First-principles data

According to MS-B86bl, CsY2TlSe4 [P-6m2] has a harmonic mean of the directional hole effective masses of 0.792 m0.
At the MACE-MPA-0 (machine-learned potential) level, α-MoB (+1.6% isotropic strain within the (100) plane) shows a minimum optical phonon frequency ω_min at the Γ point (imaginary modes negative) of 132.6 cm-1.
According to WC, TaRuN₂ [P321, no. 150] has a N(E) within ~0.4 eV of EF of 0.567 states/eV per atom.
According to DFT (PBEsol), Cs₂K₂H₃Br [Pmmm, no. 47] (remark: doubtful: the cell and its end members may not have kept one structure) has a ΔH_mix relative to Cs₄H₃Br (Pmmm) and K₄H₃Br (Pmmm) of 34.12 meV per atom.
According to DFT-LDA, Zn₃AsClI₂ [Pm, no. 6] has a harmonic mean of the directional hole effective masses of 0.280 m0.
At the PET-OMAD-S (machine-learned potential) level, CsRbKIrBr₆ [F-43m, no. 216] (remark: doubtful: the cell and its end members may not have kept one structure) shows a ΔH_mix relative to Cs₂KIrBr₆ (Fm-3m) and Rb₂KIrBr₆ (Fm-3m) of 0.223 meV per atom.
Experimentally, Mg0.25Zn0.75O (alloy, wurtzite, P63mc) has a band gap of 3.8 eV (film, 300 K, optical absorption). According to mBJ, MgZn3O4 [R-3m] has a computed smallest direct gap of 3.519 eV.
At the PET-OMAD-S (machine-learned potential) level, BaAs₂Sb [C2/m, no. 12] shows a K0 of 32 GPa.
At the HSE06 hybrid DFT level, Zr5Ir [Cmmm] (on the lattice of Nb5Ir) (remark: without LO-TO splitting) shows a top zone-centre optical mode of 244 cm-1.
At the HSE06+D3 level, ClF [P2₁/c, no. 14] (pressurized to 6 GPa) (remark: without LO-TO splitting) shows a top zone-centre optical mode of 774 cm-1.
Measurements on LiCaBO3 (Pbca) find a volume of 10.30 Å³/atom (diffraction). According to DFT (PBEsol), LiCaBO₃ [P-1, no. 2] has a mean atomic volume of 11.0 Å³/atom.
At the GW (G₀W₀@PBE) level, Ca₂NCl [P6₃/mmc, no. 194] shows a computed VBM–CBM gap of 3.83 eV.